{"compound": "Sb2Se2Te", "space_group": "R-3m", "system": "sheet, 1 layer", "method": "PBE+D3", "VBM depth below vacuum [eV]": 5.47}
{"compound": "AlBN2", "space_group": "P3m1", "system": "(11-20) surface, 5.7 Å film", "method": "PBE0@PBE", "computed minimum direct energy gap [eV]": 4.442}
{"compound": "(100) Cu2Sb-type manganese aluminum germanide surface", "system": "7.7 Å slab", "method": "GGA-PBEsol", "work function [eV]": 4.62}
{"compound": "TlAs", "system": "thin film exposing the (110) face, ≈9 Å thick, As → P substitution at the outermost As sites", "method": "PBE+D3(BJ)", "VBM depth below vacuum [eV]": 4.92}
{"compound": "titanium mononitride", "lab value": "a = 4.244 Å, density 5.43 g/cm³ (theoretical (fully dense) value)", "method": "GGA-PBEsol", "a [Å]": 4.206, "calculated density [g/cc]": 5.524, "average nearest-neighbor distance ⟨dNN⟩ [Å]": 2.103, "mean nearest-neighbour (NN) distance of titanium for a coordination number of 6 [Å]": 2.103}
{"compound": "ordered SnS1.5Se0.5", "space_group": "Cm, no. 8", "system": "2D form, 1-layer-thick film", "method": "PBE+D3(BJ)", "remark": "doubtful", "conduction band minimum below the vacuum level [eV]": 5.33}
{"compound": "(11-20) ordered W0.5Mo0.5N surface", "space_group": "P3m1, no. 156", "system": "8.8 Å slab", "method": "PET-MAD-S 1.6 (machine-learned potential)", "surface energy γ [J/m2]": 1.36}
{"compound": "CsCl-type MgTl", "system": "tin atom occupying a thallium lattice site, 6.25% Sn-doped", "method": "DFT-LDA", "density of electronic states g(E) within roughly 0.4 eV on either side of the Fermi level [states/eV per atom]": 0.377}
{"compound": "Y2Sc2AlIn3N8", "space_group": "P2, no. 3", "method": "r2SCAN meta-GGA", "computed band gap [eV]": 1.71}
{"compound": "Ge5Si", "space_group": "I-4m2", "system": "(100) surface, 8.1 Å film, hydrogen-capped", "method": "DFT-LDA", "conduction band minimum below the vacuum level [eV]": 3.73}
{"compound": "(0001) hcp elemental silver surface", "system": "12.0 Å slab", "lab value": "Ag (Fm-3m): mean surface energy 1.14 J/m²", "method": "DFT-LDA", "remark": "doubtful: it includes the strain energy of another functional's geometry", "surface energy γ [J/m2]": 1.16}
{"compound": "scheelite-type calcium selenate", "system": "neutral calcium vacancy defect, 24-atom supercell, elemental reference states", "method": "GGA-PBEsol", "formation energy [eV]": 11.14}
{"compound": "(11-20) zinc silicon nitride surface", "space_group": "R3m, no. 160", "system": "9.2 Å slab", "method": "optB88-vdW", "VBM depth below vacuum [eV]": 5.61}
{"compound": "(11-20) delafossite silver aluminum oxide surface", "space_group": "R-3m, no. 166", "system": "8.6 Å slab", "method": "HSE06@PBE", "VBM depth below vacuum [eV]": 6.17}
{"compound": "InAlAs2", "space_group": "P3m1", "method": "HSEsol", "computed band gap [eV]": 1.26}
{"compound": "IrSbS", "space_group": "Pmn21", "lab value": "IrSbS (Pca21): volume 18.23 Å³/atom (diffraction)", "method": "GGA-PBE", "average volume per atom [A^3/atom]": 19.9}
{"compound": "CrMnO4", "space_group": "Cmmm, no. 65", "system": "neutral chromium vacancy defect, 24-atom supercell, elemental reference states", "method": "GGA-PBEsol", "formation energy [eV]": 6.50}
{"compound": "Ru3HgB", "space_group": "Pm-3m, no. 221", "method": "AM05", "net magnetic moment μ [μB per atom]": 0.11}
{"compound": "ZrTiO4", "space_group": "C2/m", "system": "(100) surface, 10.3 Å film", "method": "GGA-PBEsol", "conduction band minimum below the vacuum level [eV]": 3.95}
{"compound": "Cd4TeSe3", "space_group": "P-43m", "method": "optB88-vdW", "average volume per atom [A^3/atom]": 31.6}
{"compound": "(010) InGa2P3 surface", "space_group": "Imm2, no. 44", "system": "5.9 Å slab", "method": "optB88-vdW", "conduction band minimum below the vacuum level [eV]": 5.13}
{"compound": "B4 magnesia", "system": "neutral magnesium vacancy defect, 36-site supercell, μ_Mg at the Mg-rich limit", "method": "PBE+D3(BJ)", "remark": "doubtful: it includes the strain energy of another functional's geometry", "formation energy [eV]": 9.21}
{"compound": "CaMnCoP2", "space_group": "I-4m2", "system": "neutral Co-on-Mn antisite, 25-atom cell", "method": "GGA-PBEsol", "mean outward relaxation of the nearest neighbours around the defect [Å]": 0.034, "largest displacement of a host atom [Å]": 0.035}
{"compound": "rocksalt gallium(III) nitride", "space_group": "Fm-3m, no. 225", "lab value": "GaN (hexagonal): band gap 3.4 eV (298 K, direct, approximate)", "method": "GW (G0W0@PBEsol)", "computed band gap [eV]": 1.62}
{"compound": "Sn2GeSTe2", "space_group": "P3m1", "system": "(11-20) surface, 6.3 Å film", "method": "HSE06 hybrid DFT", "computed band gap [eV]": 0.67}
{"compound": "(11-20) ordered Ga0.5Al0.5N surface", "space_group": "P3m1, no. 156", "system": "9.5 Å slab", "method": "DFT-LDA", "remark": "doubtful: it includes the strain energy of another functional's geometry", "surface energy γ [J/m2]": 2.22}
{"compound": "cubic CuTi2S4", "system": "chlorine atom occupying a sulfur lattice site, 6.25% Cl-doped", "method": "vdW-DF", "remark": "doubtful", "density of electronic states g(E) within roughly 0.4 eV on either side of the Fermi level [states/eV per atom]": 0.588}
{"compound": "monoclinic hafnium dioxide", "system": "neutral oxygen vacancy defect (3-fold site), supercell size: 24 atoms", "lab value": "undoped HfO2 (monoclinic, P21/c): band gap 6.0 eV (approximate)", "method": "HSE06 hybrid DFT", "computed maximum bandgap in the neighbourhood of the Fermi energy [eV]": 3.402, "computed gap between the highest occupied and lowest unoccupied levels [eV]": 1.975}
{"compound": "(11-20) AIS surface", "space_group": "R-3m, no. 166", "system": "3.8 Å slab", "lab value": "bulk AgInS2 (I-42d): band gap 1.86 eV (300 K, polarized electroreflectance)", "method": "GGA-PBE", "computed band gap [eV]": 2.72}
{"compound": "(110) chromium niobate surface", "space_group": "I4_1md, no. 109", "system": "7.0 Å slab", "method": "GGA-PBE", "average nearest-neighbor distance ⟨dNN⟩ [Å]": 1.906, "film thickness t from the outermost nuclear positions [Å]": 6.653, "separation of the closest pair of atoms [Å]": 1.843}
{"compound": "Hg2MgSTe2", "space_group": "Imm2", "system": "(100) surface, 8.9 Å film", "method": "HSE06 hybrid DFT", "computed minimum direct energy gap [eV]": 1.378}
{"compound": "SnBiSbTe4", "space_group": "R3m", "method": "PBE0", "computed maximum bandgap in the neighbourhood of the Fermi energy [eV]": 1.039, "computed gap between the highest occupied and lowest unoccupied levels [eV]": 1.039}